Simulation summary

crystal & symmetry & system & functional & remark & result & experiment \\
\hline
La$_{2}$Rh$_{3}$ZnP$_{4}$ & P$\bar{4}$m2 & substitutional Li on the Zn site, 1 of 4 replaced & HSE06 & - & DOS near E$_{F}$ (about ±0.4 eV) 0.286 states/eV per atom & - \\
TiRh$_{3}$ & Pm$\bar{3}$m & substitutional Zn on the Rh site, 1 of 24 replaced & HSE06 & - & DOS near E$_{F}$ (about ±0.4 eV) 0.547 states/eV per atom & - \\
Sc6Zr3SO2 & C2/m & - & HSE06 & - & DOS near E$_{F}$ (about ±0.4 eV) 0.603 states/eV per atom; polycrystalline shear modulus in the Voigt-Reuss-Hill approximation 48.38 GPa; modulus of elasticity (Hill average) 124.3 GPa; ω$_{max}$(Γ) of the simulation cell 450.9 1/cm; Poisson's ratio (Voigt–Reuss–Hill average) 0.284; longitudinal sound velocity v$_{l}$ (polycrystalline) 6.027 km/s & - \\
HfTaS2Se2 & P3m1 & neutral S-on-Se antisite (next to 3 Hf), 24-atom cell & r2SCAN+D3(BJ) & - & DOS near E$_{F}$ (about ±0.4 eV) 0.338 states/eV per atom & - \\
NiB & Cmcm & O substituting for B, 8.33% O & vdW-DF-cx+U & - & DOS near E$_{F}$ (about ±0.4 eV) 0.297 states/eV per atom & - \\
La$_{2}$Au$_{4}$Zn$_{2}$AlGa & C222 & - & SOGGA & - & DOS near E$_{F}$ (about ±0.4 eV) 0.599 states/eV per atom & - \\
ordered ZrIn$_{0.5}$Ga$_{0.5}$ & P4/mmm & - & PBEsol & - & DOS near E$_{F}$ (about ±0.4 eV) 0.608 states/eV per atom & - \\
Nb$_{10}$Si$_{6}$C & P$\bar{3}$1m & - & PBEsol & - & DOS near E$_{F}$ (about ±0.4 eV) 0.470 states/eV per atom & - \\
enargite-type Cu$_{3}$SbS$_{4}$ & - & - & vdW-DF2 & - & DOS near E$_{F}$ (about ±0.4 eV) 0.280 states/eV per atom & - \\
ordered AlAs$_{0.5}$Sb$_{0.5}$ & Cm & substitutional Sn on the Sb site (site 1 of 3), 1 of 8 replaced & HSE06 & - & DOS near E$_{F}$ (about ±0.4 eV) 0.252 states/eV per atom & - \\
Sc$_{4}$BiSe$_{3}$ & Pmmm & neutral Bi-on-Sc antisite (site 3 of 3), 32-atom host supercell & r2SCAN & - & DOS near E$_{F}$ (about ±0.4 eV) 0.563 states/eV per atom & - \\
B2 PdCu & Pm-3m & - & LDA & - & DOS near E$_{F}$ (about ±0.4 eV) 1.131 states/eV per atom & - \\
Cu$_{4}$Al & P2$_{1}$3 & - & r2SCAN+SOC & - & DOS near E$_{F}$ (about ±0.4 eV) 0.266 states/eV per atom & - \\
Hf$_{4}$InGaN$_{2}$ & P$\bar{6}$m2 & substitutional P on the N site, 1 of 8 replaced & r2SCAN & - & DOS near E$_{F}$ (about ±0.4 eV) 0.320 states/eV per atom & - \\
V$_{4}$NiGaC$_{2}$ & P$\bar{6}$m2 & - & PBEsol & - & DOS near E$_{F}$ (about ±0.4 eV) 0.620 states/eV per atom & - \\
luzonite (Cu$_{3}$AsS$_{4}$) & - & substitutional Ag on the As site, 1 of 4 replaced & GAM & - & DOS near E$_{F}$ (about ±0.4 eV) 0.456 states/eV per atom & - \\
Pt$_{5}$CuP & P4/mmm & neutral vacant Pt site (12-fold site), 28-atom host supercell & r2SCAN & - & DOS near E$_{F}$ (about ±0.4 eV) 0.631 states/eV per atom & - \\
TaNi$_{5}$ & Cmmm & substitutional Ti on the Ta site, 1 of 6 replaced & HSE12 & - & DOS near E$_{F}$ (about ±0.4 eV) 0.383 states/eV per atom & - \\
TiMo5Al2 & P-4m2 & neutral Al-on-Ti antisite, 32-atom cell & N12 & - & DOS near E$_{F}$ (about ±0.4 eV) 0.640 states/eV per atom & - \\
AuIn2 & Fm-3m & Hf substituting for In, 3.12% Hf & r2SCAN & doubtful & DOS near E$_{F}$ (about ±0.4 eV) 0.292 states/eV per atom & - \\
Mg$_{3}$Y$_{3}$IrCuZn & P3 & - & vdW-DF-C09 & - & DOS near E$_{F}$ (about ±0.4 eV) 0.786 states/eV per atom & - \\
Sr$_{3}$Pt & P312 & substitutional Au on the Pt site, 1 of 6 replaced & AM05 & - & DOS near E$_{F}$ (about ±0.4 eV) 0.665 states/eV per atom & - \\
Y$_{2}$Pd$_{3}$RhGe$_{4}$ & P$\bar{4}$m2 & - & TM & - & DOS near E$_{F}$ (about ±0.4 eV) 0.498 states/eV per atom & - \\
Ba$_{2}$P & Cmce & - & SOGGA & - & DOS near E$_{F}$ (about ±0.4 eV) 0.706 states/eV per atom & - \\
iron platinum & Pmma & - & TASK & - & DOS near E$_{F}$ (about ±0.4 eV) 0.698 states/eV per atom; highest spin magnetic moment among all atomic sites 3.365 Bohr magnetons & FePt (P4/mmm): ordered moment = 2.8 μB (for Fe) \\
IrCo$_{14}$Ni & P4/mmm & neutral vacant Co site (site 1 of 5), 32-atom host supercell & r2SCAN & - & DOS near E$_{F}$ (about ±0.4 eV) 0.828 states/eV per atom; spin polarization around the Fermi energy -65.69 %; total spin magnetic moment of the cell 53.59 Bohr magnetons; highest spin magnetic moment among all atomic sites 2.003 Bohr magnetons & - \\
Pt$_{2}$B & P6$_{3}$/mmc & substitutional Ag on the Pt site, 1 of 16 replaced & HSE06 & - & DOS near E$_{F}$ (about ±0.4 eV) 0.359 states/eV per atom & - \\
Sr2Mg6Zn3 & P31m & neutral Sr vacancy, 33-atom cell & r2SCAN & - & DOS near E$_{F}$ (about ±0.4 eV) 0.579 states/eV per atom & - \\
Y$_{5}$CuTe$_{4}$ & I4/m & substitutional Au on the Cu site, 1 of 4 replaced & PBEsol & - & DOS near E$_{F}$ (about ±0.4 eV) 0.553 states/eV per atom & - \\
LaZrTe$_{3}$ & C2/m & neutral vacant Te site (3-fold site), 30-atom host supercell & r2SCAN+SOC & - & DOS near E$_{F}$ (about ±0.4 eV) 0.593 states/eV per atom & - \\
ZrTaSi & P4/nmm & neutral B interstitial, 24-atom host supercell & r2SCAN & - & DOS near E$_{F}$ (about ±0.4 eV) 0.399 states/eV per atom & - \\
KCd$_{4}$As$_{3}$ & R$\bar{3}$m & neutral vacant K site, 32-atom host supercell & OFR2 & - & DOS near E$_{F}$ (about ±0.4 eV) 0.241 states/eV per atom & - \\